* lead mercury telluride (Pb3HgTe4) in C2/m, #12: DFT (r2SCAN) ΔE_f -0.37 eV per atom
* calcium yttrium scandium selenide (Ca4YScSe6) in C2/m, #12: BEEF-vdW DOS within ~0.4 eV of E_F 0.432 states/eV per atom
* RhLiSSe in R3m, #160: PBEsol+DMFT maximum long-time d-shell magnetic moment in the paramagnetic phase 0.016 Bohr magnetons, maximum short-time (τ = 0) d-shell moment 1.161 Bohr magnetons
* Hf2GeS4Se2 in Cm, #8: r²SCAN+D3(BJ) atomic volume 23.3 Å³/atom
* BiIn2SbS6 in Pmn21, #31, +0.75% biaxial strain in the (100) plane: PBEsol+D3(BJ) calculated minimum direct band gap 1.600 eV
* IrSn2 intermetallic in Fm-3m, #225: DFT (r2SCAN) atomic volume 21.5 Å³/atom; vs observed: volume 21.22 Å³/atom (diffraction)
* Zr3Pt2LiZn3 intermetallic in P-62m, #189: hybrid DFT (HSE06) (remark: doubtful: it includes the strain energy of another functional's geometry) ΔE_f -0.69 eV per atom
* Ti3Pt intermetallic in Pm-3n, #223, at 4.5 GPa: PBEsol+DMFT calculated band gap 0.00 eV; vs observed: Ti3Pt (A15, Pm-3n) at ambient pressure: band gap 0 eV (a metal, no gap)